Computed values

## WNi8 (I4/mmm, #139), -1.2% uniaxial strain along [100]
MEAM (force field) results
energy relative to the unstrained cell: 1.407 meV/atom
uniaxial stress, positive in tension: -3.405 GPa

## SiO2 (I41/amd), started as anatase
DFT (r2SCAN) results
volume: 8.5 Å³ per atom
expt.: SiO2 (P3221): volume 13.03 Å³/atom (diffraction)

## SrNiGe2 (Cmcm, #63)
TM results
remark: doubtful: it includes the strain energy of another functional's geometry
formation energy: -0.57 eV per atom

## ScSiO (R-3m, #166), on the lattice of YSiO
hybrid DFT (HSE06) results
onset of strong absorption (10 per μm): 1.729 eV
reflectance at 589 nm: 36.54 %
refractive index at 589 nm: 3.777
extinction coefficient at 589 nm: 0.993
refractive index at 193 nm: 1.668
extinction coefficient at 193 nm: 1.782